Simulation summary

compound, space group, case, method, result, measured
Hg4STe3, C2/m, on the lattice of Sn4STe3, hybrid DFT (HSE06), calculated E_g 0.00 eV, -
CdInAsS, R3m, -, DFT (r2SCAN), volume per atom 27.1 Å3/atom, -
CuGa4AlTe8, P-42m, -, hybrid DFT (HSE06), volume per atom 30.5 Å3/atom, -
TaIr2Cu, I4/mmm, -, hybrid DFT (HSE06), N(E) within ~0.2 eV of E_F 0.309 states/eV per atom; mean Fermi velocity ⟨v_F⟩ 8.117 10⁵ m/s; isotropic shear modulus μ (Hill approximation) 111.1 GPa; VRH-averaged elastic modulus E 295.1 GPa; elastic constant C11 390.9 GPa; elastic constant C12 192.4 GPa, -
3R-MoS2, R3m, [1-100] axis strained uniaxially by -2%, HSE06+D3, lattice constant a 3.093 angstrom; crystallographic density D_x 5.081 g/cm3; mean distance to the closest neighbouring atom 2.365 angstrom; shortest Mo–X distance (X in the first shell) 2.365 angstrom; d_max from Mo to its first coordination shell 2.382 angstrom; average lateral strain 0.451 %, "unstrained MoS2 (3R, R3m): density = 5.0098 g/cm³ (single crystal); unstrained MoS2 (3R-MoS2 type, R3m): a = 3.166 Å"
CuGa3As2Se2, P-4m2, -, DFT-PBEsol, volume per atom 22.1 Å3/atom, -
SnSe2, P2_1, -, N12, volume per atom 34.0 Å3/atom, SnSe2 (P-3m1): volume = 25.64 Å³/atom (diffraction)
Ca3BAsO3, P6_3/mmc, -, DFT (r2SCAN), lowest ω_opt(Γ) (< 0 if imaginary) 81.96 cm^-1; average high-frequency dielectric constant 4.744; n_∞ (orientational average) 2.178; optical anisotropy Δn (n_e − n_o) -0.124, -